- WSiGe2 (P-4m2): r²SCAN density of states within about 0.2 eV of the Fermi level 0.943 states/eV per atom, mean Fermi velocity 3.138 10⁵ m/s
- trigonal Se (P3221), +3.6% biaxial strain in the (11-20) plane: PBE+D3(BJ) strain normal to the (11-20) plane -3.162 %
- In3YO6 (R3): GGA-PBE formation energy -2.01 eV per atom
- TaRuBa2O6 (P4/mmm), biaxially strained by +1.2% in the (001) plane: SevenNet-0 (machine-learned potential) energy relative to the unstrained cell 3.409 meV/atom, mean in-plane stress, positive in tension 3.212 GPa
- Al4Ga3PAs6 (Cm), biaxially strained by +1% in the (100) plane: GGA-PBE energy relative to the unstrained cell 2.035 meV/atom, mean in-plane stress, positive in tension 1.445 GPa
- ReZrS3Te (P3m1), biaxially strained by -1.2% in the (0001) plane: PBE+D3(BJ) lattice constant a 3.352 Å, lattice constant c 12.51 Å, density 6.836 g/cm³, mean distance to the nearest neighbour 2.524 Å, shortest distance from Te to its first shell of neighbours 2.948 Å, longest distance from Te to its first shell of neighbours 2.948 Å
- Li2GaAlO4 (C2/m): GGA-PBEsol theoretical smallest direct gap 4.768 eV
- WGaN2 (P6_3/mmc): GGA-PBEsol density of states within about 0.4 eV of the Fermi level 0.352 states/eV per atom
- W2TeO9 (Cmmm): GGA-PBEsol volume 14.9 Å³ per atom
- SbBr4 (Cmmm): GGA-PBE (remark: doubtful) density of states within about 0.4 eV of the Fermi level 0.280 states/eV per atom
- MgZn4Se5 (R3m), on the lattice of CdZn4Se5: LAK theoretical band gap 2.42 eV
- CoAl3 (Pm-3m): AM05 volume 13.3 Å³ per atom
- wurtzite aluminium antimonide, +1% (11-20) biaxial strain, out-of-plane dimension fixed: GGA-PBE (remark: doubtful) mean electronic relative permittivity 12.04, long-wavelength refractive index (mean over directions) 3.470 [observed: unstrained AlSb (F-43m): refractive index = 3.1 (at 10000 nm, 300 K, transmission and reflectance); unstrained AlSb (zincblende, F-43m): electronic permittivity = 9.88 (300 K)]
- FeMnCaAs2 (I-4m2): LAK net magnetic moment 1.18 μB per atom
- AgCo (Cmmm): r²SCAN density of states at the Fermi level 0.605 states/eV per atom, mean Fermi velocity 4.650 10⁵ m/s, spin polarisation near the Fermi level -60.21 %, largest spin moment on one atom 2.091 μB
- CoNi2Si6 (Immm), +3% uniaxial strain along [100]: GGA-PBEsol density of states within about 0.2 eV of the Fermi level 0.171 states/eV per atom, energy relative to the unstrained cell 7.650 meV/atom, uniaxial stress, positive in tension 6.413 GPa
- NbWTe4 (P-6m2): rev-vdW-DF2 lattice constant a 3.601 Å, lattice constant c 13.89 Å, density 8.380 g/cm³, mean distance to the nearest neighbour 2.770 Å, shortest distance from Nb to its first shell of neighbours 2.793 Å, longest distance from Nb to its first shell of neighbours 2.793 Å
- Cu2Au4Mn5Ho3 (Pmmn): GGA-PBE lattice constant a 4.416 Å, lattice constant b 13.12 Å, lattice constant c 8.939 Å
- Ag5Ba (P6/mmm): PET-OMat-S (machine-learned potential) volume 23.5 Å³ per atom [observed: volume = 22.42 Å³/atom (diffraction)]
- Ir2B3 (C2/m): DFT-LDA theoretical band gap 0.00 eV
- SnCu2Au (Amm2): MACE-MPA-0 (machine-learned potential) volume 16.5 Å³ per atom
- Mo2NbTa (P2/m): revPBE density of states within about 0.2 eV of the Fermi level 0.706 states/eV per atom, mean Fermi velocity 5.738 10⁵ m/s
- SnGe (P6_3/mmc): GGA-PBEsol density of states at the Fermi level 0.519 states/eV per atom, shear modulus (Hill average) 13.64 GPa, Young's modulus (Hill average) 37.66 GPa, energy relative to the C2/m structure 59.50 meV/atom
- thallous oxide (Tl2O), atomically thin sheet: GGA-PBEsol ionization potential 4.86 eV